Calculated properties

Crystal  Symmetry  System  experimental value  Functional  Result
erbium niobium boride (Er₃Nb₂B₁₀)  P6/mmm  NM calculation  -  PBE  G 194 GPa; Young modulus 446 GPa
bismuth hafnium tantalum oxide (BiHf₂TaO₈)  P1  -  -  r²SCAN  cell volume per atom 12 Å³/atom
Gd2LuAu2  P4/mbm  -  -  r²SCAN  G 26 GPa; Young modulus 70 GPa
lanthanum cobalt iodide (LaCoI)  P3̄m1  -  -  r2SCAN+rVV10  formation enthalpy -0.8 eV per atom
yttrium iridium telluride (YIrTe)  F4̄3m  -  -  r²SCAN  bulk modulus B 115 GPa
strontium silver phosphide (SrAgP)  P6̄m2  -  -  HSEsol  ρ_calc 5.47 g/cm3; ΔE vs. competing phases 50 meV/atom
barium niobium oxide (Ba₂Nb₅O₉)  P4/mmm  -  volume = 13.29 Å³/atom (diffraction)  PBE  cell volume per atom 14 Å³/atom
lead hafnium fluoride (PbHfF₆)  Fm3̄m  -  -  HSE06  calculated minimum direct energy gap 7.08 eV